Simulation summary

| Crystal | Symmetry | System | Functional | Remark | Result | experiment |
|---|---|---|---|---|---|---|
| Pb4S2SeTe | Pm | - | MS2 | doubtful | direction-averaged hole mass m_h (harmonic mean) 0.281 mₑ | - |
| Li₂NiTiS₄ | P2/m, No. 10 | under uniaxial strain of -2% in the [001] direction | GGA-PBEsol | - | density of states N(E) averaged over approximately E_F ± 0.2 eV 0.590 states/eV per atom; spin polarisation in the vicinity of the Fermi level 2.01 %; maximum local spin moment 0.466 Bohr magnetons; strain energy per atom 1.313 meV per atom; uniaxial tensile stress (negative in compression) -0.483 GPa | - |
| Ta₂O₅ (tantalum(V) oxide) | C2/m, No. 12 | -1% equibiaxial strain in (001) | optB88-vdW | - | strain energy per atom 3.558 meV per atom; mean in-plane normal stress in the tension-positive convention -4.284 GPa | - |
| MoFe₂Al | Fm3̄m, No. 225 | - | GGA-PBEsol | - | Debye temperature from elastic constants 436.9 K | - |
| CsRbSbTlCl6 | F-43m | - | GGA-PBEsol | - | lowest optical phonon frequency at Γ (imaginary shown as negative) -49.68 cm⁻¹ | - |
| NbC (niobium(IV) carbide) | P6̄m2, No. 187 | - | MACE-MPA-0 (machine-learned potential) | - | C44 48.59 GPa | - |
| PtGe3S2Se2 | Imm2 | - | optB88-vdW | - | E_form -0.25 eV atom⁻¹ | - |
| pyrite-type CdSe₂ | - | - | MS2 | - | calculated E_gap 1.06 eV | - |
| cubic potassium hexachlorostannate(IV) | - | under uniaxial strain of -1% in the [111] direction | r²SCAN | - | lattice constant a 9.980 angstrom; calculated density 2.737 g/cc; average nearest-neighbor distance ⟨d_NN⟩ 2.679 angstrom; shortest center-to-vertex distance in the Sn coordination polyhedron 2.440 angstrom; distance from tin to the furthest atom in its first coordination sphere 2.440 angstrom; average transverse strain 0.236 % | unstrained K2SnCl6 (K2PtCl6 type (J1_1), Fm-3m): a = 9.99 Å; unstrained K2SnCl6 (cubic, Fm-3m): density = 2.71 g/cm³ |
| MoReTe₄ | P6̄m2, No. 187 | - | LDA | - | E_form -0.06 eV atom⁻¹ | - |
| Cd₃In₂SiO₈ | Cm, No. 8 | - | HSE06@PBE | - | calculated minimum direct band gap 1.633 eV | - |
| HfNbO₄ | P4̄m2, No. 115 | - | revPBE | - | density of states N(E) averaged over approximately E_F ± 0.2 eV 0.646 states/eV per atom | - |
| ScBSe₃ | I4̄m2, No. 119 | +3% equibiaxial strain in (001) | GGA-PBE | doubtful | density of states N(E) averaged over approximately E_F ± 0.2 eV 0.194 states/eV per atom | - |
| TiSeS | - | freestanding sheet | GGA-PBEsol | - | calculated E_gap 0.00 eV | - |
| InAlBi₂ | P3m1, No. 156 | - | GGA-PBEsol | doubtful | density of states N(E) averaged over approximately E_F ± 0.2 eV 0.039 states/eV per atom | - |
| RhCo₆Ni₅ | P3m1, No. 156 | - | PET-OMat-S (machine-learned potential) | - | E_form 0.03 eV atom⁻¹ | - |
| Sn₂PbSi | Pmm2, No. 25 | -0.75% equibiaxial strain in (001) | MACE-MPA-0 (machine-learned potential) | - | cell volume per atom 32.5 Å^3/atom | - |
| La₃AlB | Pm3̄m, No. 221 | - | PET-OMat-S (machine-learned potential) | - | compression modulus 45 GPa | - |
| BaPbZr₂O₆ | I4mm, No. 107 | +1.6% equibiaxial strain in (001) | GGA-PBEsol | - | cell volume per atom 14.9 Å^3/atom | - |
| Zn₄SnSe₅ | I4/mmm, No. 139 | - | GGA-PBEsol | - | calculated density 6.446 g/cc; average nearest-neighbor distance ⟨d_NN⟩ 2.613 angstrom; lattice constant a 3.849 angstrom; c lattice constant 26.96 angstrom; Zn-site bond length averaged over the 6 nearest neighbours 2.703 angstrom | - |
| TiVNbN3 | P3m1 | - | r²SCAN | - | density of states N(E) averaged over approximately E_F ± 0.2 eV 0.554 states/eV per atom | - |
| LiBaF3 | Pm-3m | - | r²SCAN | without LO-TO splitting | highest optical phonon frequency at Γ 380 cm⁻¹ | - |
| Al (aluminium) | Cmcm, No. 63 | - | GGA-PBEsol | - | electronic DOS g(E_F) 0.392 states/eV per atom; Fermi velocity averaged over the Fermi surface 12.69 10⁵ m/s | - |
| TiNaTeSe | R3m, No. 160 | at 8 GPa | r2SCAN+rVV10 | - | density of states N(E) averaged over approximately E_F ± 0.2 eV 0.600 states/eV per atom; Fermi velocity averaged over the Fermi surface 3.236 10⁵ m/s | - |
| TiSi₄C₅ | R3m, No. 160 | (0001)-plane biaxial strain: +2%, cell clamped out of plane | mBJ | - | effective mass of electrons 0.76 mₑ | - |
| Hf2ZrSe5Te | Cm | -3% biaxial strain in the (100) plane | PBE+D3(BJ) | - | strain energy per atom 10.45 meV per atom; mean in-plane normal stress in the tension-positive convention -2.247 GPa | - |
| YPtSb (yttrium platinum antimonide) | F4̄3m, No. 216 | -1% equibiaxial strain in (001) | r2SCAN+SOC | - | cell volume per atom 23.5 Å^3/atom | unstrained YPtSb (F-43m): volume = 23.05 Å³/atom (diffraction) |
| Ba₂LaRuO₆ | P1̄, No. 2 | - | LAK | - | net magnetic moment μ 0.30 μ_B/atom | - |
| MnRu₃ | P4/mmm, No. 123 | - | GGA-PBE | - | net magnetic moment μ 0.00 μ_B/atom | - |
| MgSiO₃ (magnesium metasilicate) | Cm, No. 8 | - | HSE06@PBE | - | calculated minimum direct band gap 3.611 eV | MgSiO3 (enstatite, Pbca): band gap = 8.8 eV (300 K, normal-incidence specular reflectance) |
| vacancy-ordered double perovskite cesium hexachlorostannate(IV) | - | - | PBE0@PBE | - | calculated E_gap 4.72 eV | optical gap = 4.89 eV (powder, diffuse reflectance) |
| YZrPt₄ | F4̄3m, No. 216 | - | PET-OMat-S (machine-learned potential) | without LO-TO splitting | highest optical phonon frequency at Γ 241 cm⁻¹ | - |